Calculated properties

In the lab, PbO (P4/nmm) shows an electron mobility of 100 cm²/(V s) (300 K, Hall mobility, Hall effect). Within PBEsol on HSE06 bands with spin–orbit coupling, lead(II) oxide (space group P2_13) is found to have an electron mobility at 300 K (mean over directions) of 20.79 cm²/(V s).
As measured, unstrained TaV2 (C-15, Fd-3m) has a band gap of 0 eV (a metal, no gap). C15 TaV2 (space group Fd-3m) (-0.8% biaxial strain in the (111) plane) was studied in DFT-HSE06, where its calculated band gap equals 0.00 eV.
Ni2AuZn (space group C2/m) was studied in PBEsol+DMFT, where its largest lasting moment of a d shell in the paramagnet equals 0.231 μB, its largest instantaneous moment of a d shell equals 0.972 μB and its mass enhancement of the quasiparticles equals 1.951.
Within rev-vdW-DF2, In2GaAsSb2 (space group P3m1) (+1.5% biaxial strain in the (0001) plane) (remark: doubtful: the cell isn't fully relaxed) is found to have an energy relative to the unstrained cell of 3.591 meV/atom and a mean in-plane stress, positive in tension of 1.270 GPa.
Ag2TeBr6 (space group R-3) was studied in HSE06+D3(BJ), where its bulk modulus equals 21 GPa.
Within MACE-MPA-0 (machine-learned potential), Ta7WN8 (space group P-3m1) is found to have a bulk modulus of 412 GPa.
InSb3SeTe5 (space group R3m) was studied in rVV10, where its volume equals 32.7 Å³ per atom.
Within DFT-PBEsol, Sr2AlAsO6 (space group Fm-3m) (+2% axial strain along [111] at fixed cross-section) is found to have an energy relative to the unstrained cell of 4.761 meV/atom and a uniaxial stress, positive in tension of 7.365 GPa.
Cs2Li4Br5Cl (space group I-42m) was studied in DFT-r2SCAN, where its volume equals 29.2 Å³ per atom.
Within DFT-HSE06, HfNbMoN3 (space group P312) (remark: without LO-TO splitting) is found to have a highest zone-center phonon frequency of 609 cm⁻¹.
ZnGePAs (space group R3m) was studied in DFT-r2SCAN, where its lowest optical phonon at the zone centre (negative if imaginary) equals 70.05 cm⁻¹.
InAlGa2AsSb3 (space group Pm) was studied in DFT-HSE06, where its formation energy equals -0.27 eV per atom.